Simulation summary

Compound; Space group; System; measured; Functional; Remark; Result
MgSiP2O8; No. 12; -; -; WC; -; electron effective mass m* 0.48 m_e
Cs2KYNb2O8; P3m1; -; -; HSE06+BSE; -; "E_b (lowest direct exciton) 1.712 eV; lowest dipole-allowed exciton energy 4.790 eV; n(589 nm) with excitonic effects 1.891"
TiTa2Ru; Immm; -; -; PBEsol; -; "near-Fermi-level density of states (DOS, window half-width ≈ 0.2 eV) 0.589 states/eV per atom; mean carrier speed at the Fermi energy 5.096 10⁵ m/s; isotropic shear modulus μ (Hill approximation) 100.3 GPa; polycrystalline Young's modulus (Hill) 260.4 GPa; direction-averaged ω_p 5.612 eV; direction-averaged ρλ 9.525 10⁻¹⁶ Ω m²"
CuRu3; No. 47; -; -; r2SCAN+SOC; -; V/N 13 Å3/atom
Zn2Si2P2SbAs; No. 1; -; -; MVS; -; m_h* (harmonic average over directions) 0.246 m_e
ZnRh2Ru; No. 65; -; -; r²SCAN; -; compression modulus 247 GPa
Hf3Ge3N8; No. 166; -1.5% biaxial strain in the (11-20) plane; -; HSE06; -; calculated energy band gap 2.5 eV
cotunnite-type SnCl2; Pnma; -; volume = 26.49 Å³/atom (diffraction); LDA; -; V/N 24 Å3/atom
Ga2PSb; No. 160; -; -; r²SCAN; -; frequency of the lowest Γ-point optical mode (negative values denote imaginary frequencies) 41.82 cm⁻¹
LuGeTe; No. 129; on the lattice of ScGeTe; -; PBEsol; -; resistivity ρ at 300 K 24 μΩ-cm
ZnLiCsSe2; No. 119; -; -; r2SCAN+D3(BJ); -; static relative permittivity 9
Sc2Sr2O2S3; No. 12; -; -; PBEsol; -; static relative permittivity 16
TlAuBa2O4; No. 123; -; -; SCAN; -; "optical reflectance for 589 nm light 16.41 %; refractive index at 589 nm 2.359; k at 589 nm 0.080; refractive index at 193 nm 1.696; k at 193 nm 0.962"
SnZnMg4; No. 123; -; -; PET-OMAD-S (machine-learned potential); -; "C44 15.94 GPa; Poisson's ratio from the Hill-averaged bulk and shear moduli 0.326; isotropic aggregate V_P 4.404 km/s; polycrystalline shear wave velocity 2.239 km/s; Debye characteristic temperature from elastic data 259.6 K"
Al4AsSe3; No. 139; -; -; r²SCAN; -; enthalpy of formation -0.5 eV/atom
Ta3Ti3C4N2; No. 99; -; -; SG4; -; near-Fermi-level density of states (DOS, window half-width ≈ 0.4 eV) 0.345 states/eV per atom
BiBaSe3; No. 12; -; -; r²SCAN; without LO-TO splitting; ω_max(Γ) 237 cm⁻¹
Y2CoRh2Ge; C2/m; -; -; HSE06; -; "near-Fermi-level density of states (DOS, window half-width ≈ 0.4 eV) 0.447 states/eV per atom; isotropic shear modulus μ (Hill approximation) 50.84 GPa; polycrystalline Young's modulus (Hill) 136.1 GPa; highest Γ-point phonon frequency of the simulation cell 290.8 cm⁻¹; mixing enthalpy with respect to R-3m Y2Rh3Ge and R-3m Y2Co3Ge -1.570 meV per atom; Poisson's ratio from the Hill-averaged bulk and shear moduli 0.339"
BiCaAu; No. 216; -; -; HSE06; -; frequency of the lowest Γ-point optical mode (negative values denote imaginary frequencies) 83.60 cm⁻¹
GeSb2STe3; No. 160; -; -; HSE06; -; calculated lowest direct band-gap energy E_dir 0.369 eV
Mg6SSe2Te3; No. 6; -; -; r²SCAN; without LO-TO splitting; ω_max(Γ) 330 cm⁻¹
CaBa2SeO6; No. 225; -; -; LDA; -; calculated lowest direct band-gap energy E_dir 2.590 eV
Cd2SSe; R3m; -; -; r2SCANh+SOC; -; calculated energy band gap 1.6 eV
HfSH2; No. 31; on the lattice of HfSeH2; -; PBEsol; without LO-TO splitting; ω_max(Γ) 1393 cm⁻¹
AuAgLa2; No. 166; -; -; HSE06; -; "near-Fermi-level density of states (DOS, window half-width ≈ 0.2 eV) 1.014 states/eV per atom; mean carrier speed at the Fermi energy 2.981 10⁵ m/s; C11 48.12 GPa; C12 37.24 GPa; C13 43.44 GPa; C33 67.89 GPa"
SrSi; No. 166; -; -; PBEsol; -; resistivity ρ at 300 K 19 μΩ-cm
Ni2Mo3Ta; No. 42; -; -; HISS; -; frequency of the lowest Γ-point optical mode (negative values denote imaginary frequencies) 69.89 cm⁻¹
MnFe7; Fm-3m; on the lattice of MnNi7; -; SevenNet-l3i5 (machine-learned potential); without LO-TO splitting; ω_max(Γ) 163 cm⁻¹
1T-TaS2; -; +1.2% uniaxial strain along [11-20]; unstrained TaS2 (2H, P63/mmc): highest zone-centre phonon = 400 cm⁻¹ (Raman spectroscopy); r2SCAN+D3(BJ); without LO-TO splitting; ω_max(Γ) 380 cm⁻¹
Zn2Mg2SeTe3; No. 115; -; -; PBEsol; -; V/N 29 Å3/atom
Co2FeSb; No. 139; -1.5% biaxial strain in the (001) plane, other dimensions held; -; PBEsol; -; frequency of the lowest Γ-point optical mode (negative values denote imaginary frequencies) 154.2 cm⁻¹
Mg2CdZn2Se5; R3m; -; -; PET-OMat-S (machine-learned potential); -; V/N 26 Å3/atom